DFT-r2SCAN predicts that β-MoSi2 in P6222 has a volume of 13 Å³ per atom. In experiments on MoSi2 (I4/mmm), the volume is 13.42 Å³/atom (diffraction).
r2SCAN+rVV10 gives the rubidium lead plutonium bromide Rb₂PbPuBr₈ in P2/m, #10 a volume of 39 Å³ per atom.
r2SCAN+U gives Ni1 O6 Pt1 Sb1 in P4₂nm, #102 a volume of 11 Å³ per atom.
r2SCAN+rVV10 predicts that the lanthanum gadolinium oxide La₃GdO in Pm-3m, #221 has a volume of 28 Å³ per atom.
r2SCAN+rVV10 gives Cu1 La1 Se1 Te1 in P2₁/c, #14 a volume of 25 Å³ per atom.
DFT-r2SCAN gives fcc samarium a volume of 34 Å³ per atom. In experiments on Sm (P63/mmc), the volume is 33.79 Å³/atom (diffraction).
r2SCAN+rVV10 predicts that SrPaCl6 in C2/m has a volume of 31 Å³ per atom.
r2SCAN+rVV10 gives the barium lanthanum manganese selenide BaLaMnSe₄ in Cmcm, #63 a volume of 27 Å³ per atom.
DFT-r2SCAN predicts that the tungsten iron boride W₃FeB₄ in Pmm2, #25 has a volume of 10 Å³ per atom.
r2SCAN+rVV10 gives the cesium thallium rhodium chloride CsTlRhCl₆ in P312, #149 a volume of 33 Å³ per atom.
r2SCAN+rVV10 predicts that Ba2NiAs2 in C2/m has a volume of 27 Å³ per atom.
DFT-r2SCAN predicts that the calcium silver phosphide CaAgP in P4/nmm, #129 has a volume of 20 Å³ per atom. When CaAgP (P-62m) is measured, the volume is 19.93 Å³/atom (diffraction).
DFT-r2SCAN gives the Ag-Au-Sn compound Ag₆Au₃Sn in P2₁/m, #11 a volume of 18 Å³ per atom.
DFT-r2SCAN predicts that the Mg-Ti-Au compound Mg₂TiAu₃ in P4/mmm, #123 has a volume of 17 Å³ per atom.
DFT-r2SCAN gives BaNiGa4 in Pmma a volume of 20 Å³ per atom.
r2SCAN+rVV10 gives As2 Rb8 Se1 in Immm, #71 a volume of 38 Å³ per atom.